DFT results

With r2SCANh, we obtain for Mg3Zn2Se5 [C2/m] a theoretical lowest direct band-gap energy E_dir of 1.643 eV.
Calculations on trigonal ordered Ga₀.₅Al₁.₅BSb₃ [P3m1, no. 156] with r2SCAN meta-GGA yield a formation energy from the elements of 0.09 eV per atom.
Calculations on tetragonal RuNiGe (ruthenium nickel germanide) [P4/nmm, no. 129] with DFT (PBEsol) yield a single-crystal elastic constant C44 of 37.42 GPa, a highest spin moment of any atom of 0.476 μ_B, a ħω_p (directional average) of 3.405 eV, an ab-plane unscreened plasma frequency of 3.629 eV, an ωp ∥ c of 2.907 eV and a directionally averaged resistivity–mean free path product of 10.60 10⁻¹⁶ Ω m².
Calculations on tetragonal Mg₂YSi₂ (magnesium yttrium silicide) [P4/mmm, no. 123] with HSE06 hybrid DFT yield a single-crystal elastic constant C33 of 201.9 GPa, a single-crystal elastic constant C44 of 32.31 GPa, a polycrystalline Poisson's ratio ν (Hill average) of 0.238, an isotropic aggregate VP of 6.538 km/s, a transverse elastic wave velocity in the polycrystal of 3.832 km/s and a Debye temperature from elastic constants of 465.3 K.
Calculations on orthorhombic iron(II) oxide [Cmc2₁, no. 36] (on the lattice of CoO) with DFT (PBEsol) yield a N(E) within ~0.4 eV of EF of 1.082 states/eV per atom, an ω_max(Γ) of the simulation cell of 420.1 cm⁻¹ and a highest spin moment of any atom of 3.299 μ_B. When FeO (Fm-3m) is measured, the ordered moment is 4.03 μB (for Fe, for the composition Fe₀.₉₉O, at 8 K, by neutron diffraction, on a powder).
Calculations on trigonal Al₂BAs₃ [P3m1, no. 156] (-1% uniaxial strain along [0001]) with r2SCAN meta-GGA yield a lowest optical phonon frequency at Γ (imaginary shown as negative) of 69.02 cm⁻¹, a κl,avg (300 K) of 33.27 W m-1 K-1, a κph(300 K) perpendicular to the c axis of 35.04 W m-1 K-1, a c-axis κ_lat at 300 K of 29.71 W m-1 K-1 and a mean phonon thermal conductivity κph at 300 K, excluding phonon-isotope scattering of 33.44 W m-1 K-1.
With HSE06 hybrid DFT, we obtain for orthorhombic intermetallic Nb₃V₂Zn [Cmmm, no. 65] (remark: doubtful: it relaxed to a cell whose proportions differ from the given one's by over 8%) a N(E) within ~0.4 eV of EF of 0.746 states/eV per atom, an ω_max(Γ) of the simulation cell of 278.6 cm⁻¹ and an alloy formation enthalpy from the Cmmm parent compounds V₅Zn and Nb₅Zn of 19.56 meV per atom.
With DFT (PBEsol), we obtain for rhombohedral SrZn₂TeO₆ [R3̄, no. 148] a B0 of 102 GPa.
With HSE06 hybrid DFT, we obtain for orthorhombic ordered Ba₀.₅Ca₀.₅MgAu₂Sn [C222, no. 21] a N(E) within ~0.4 eV of EF of 0.424 states/eV per atom, an ω_max(Γ) of the simulation cell of 229.3 cm⁻¹ and an alloy formation enthalpy from the I4̄m2 parent compounds BaMgAu₂Sn and CaMgAu₂Sn of 8.143 meV per atom.
Calculations on orthorhombic intermetallic LaCeIr₂Ga₆ [Amm2, no. 38] with DFT-LDA yield a formation energy from the elements of -0.63 eV per atom.
Calculations on MoNi [P4/nmm] (on the lattice of TaNi) with r2SCAN meta-GGA yield a N(E) within ~0.2 eV of EF of 1.385 states/eV per atom and a Fermi-surface average of vF of 2.098 10⁵ m/s.
Calculations on hexagonal ordered GdCuGe₀.₅Sn₀.₅ [P6̄m2, no. 187] with SevenNet-l3i5 (machine-learned potential) (remark: without LO-TO splitting) yield an ω_max(Γ) of 221 cm⁻¹.
Calculations on orthorhombic CoNiVSi₃ (cobalt nickel vanadium silicide) [I2₁2₁2₁, no. 24] with PET-OMat-S (machine-learned potential) yield an atomic volume of 13.2 Å³ per atom.
With mBEEF, we obtain for MoSiSb [P4/nmm] a formation energy from the elements of -0.11 eV per atom.
With HISS+SOC, we obtain for rhombohedral MgCd₅S₆ (magnesium cadmium sulfide) [R3, no. 146] (on the lattice of MgCd5Se6) a theoretical lowest direct band-gap energy E_dir of 2.560 eV.
Calculations on trigonal intermetallic Ni₂Ga₂Al [P3̄m1, no. 164] with r2SCAN meta-GGA yield a lattice parameter a of 4.014 Å, a c lattice constant of 4.837 Å, a mass per unit volume of 6.982 g/cc, an average nearest-neighbor distance of 2.414 Å, a shortest Ga nearest-neighbour distance of 2.413 Å and a maximum distance from Ga to its first-shell neighbors of 2.890 Å.
With r2SCAN meta-GGA, we obtain for tetragonal Sr₂FeO₂F₂ [I4/mmm, no. 139] (-2.4% uniaxial strain along [110]) a lowest optical phonon frequency at Γ (imaginary shown as negative) of 121.9 cm⁻¹.
Calculations on monoclinic RbAgAlF₆ (rubidium silver aluminum fluoride) [C2, no. 5] with r2SCAN+SOC yield a N(E) within ~0.2 eV of EF of 0.616 states/eV per atom.
With DFT-LDA, we obtain for hexagonal intermetallic PtPd₃ [P6̄m2, no. 187] a N(E) within ~0.2 eV of EF of 2.209 states/eV per atom and a Fermi-surface average of vF of 2.517 10⁵ m/s.
With r2SCAN meta-GGA, we obtain for monoclinic intermetallic BaPtAlIn [Cm, no. 8] a lattice parameter a of 7.770 Å, a b of 4.490 Å, a c lattice constant of 6.677 Å, a mass per unit volume of 7.333 g/cc, an average nearest-neighbor distance of 2.897 Å and a mean bond length at the Al site for 6-fold coordination of 2.723 Å.
With PET-OMat-S (machine-learned potential), we obtain for tetragonal AgGaSiSe₄ [I4̄, no. 82] an atomic volume of 25.6 Å³ per atom.
With PET-MAD-S 1.6 (machine-learned potential), we obtain for tetragonal cadmium sulfide [P4₂/mnm, no. 136] (-2.4% uniaxial strain along [110]) an atomic volume of 26.3 Å³ per atom. In the lab, unstrained CdS (F-43m) shows a volume of 24.81 Å³/atom (diffraction).
With r2SCAN+rVV10, we obtain for triclinic ordered LiSrBr₀.₅Cl₂.₅ [P1, no. 1] an atomic volume of 24.7 Å³ per atom.
Calculations on tetragonal intermetallic Zr₈In [I4/mmm, no. 139] with PET-OMat-S (machine-learned potential) yield a lowest optical phonon frequency at Γ (imaginary shown as negative) of 81.71 cm⁻¹.